GGA-PBEsol gives ordered Zr0.5Ti0.5Si2 (F222) (biaxial ε∥ = -1.6%, (010) plane) a volume of 15 Å³ per atom.
GGA-PBE predicts that In2AlGaMg2O8 (Pm) (+3% uniaxial strain along [001]) has a volume of 12 Å³ per atom.
Experiment gives C (Fd-3m) a volume of 5.67 Å³/atom (303 K, diffraction). r2SCAN+rVV10 gives C (R-3m) (R-3m starting geometry (form 2)) a volume of 9 Å³ per atom.
GGA-PBEsol predicts that Al3 As2 P1 (P3m1) has a volume of 22 Å³ per atom.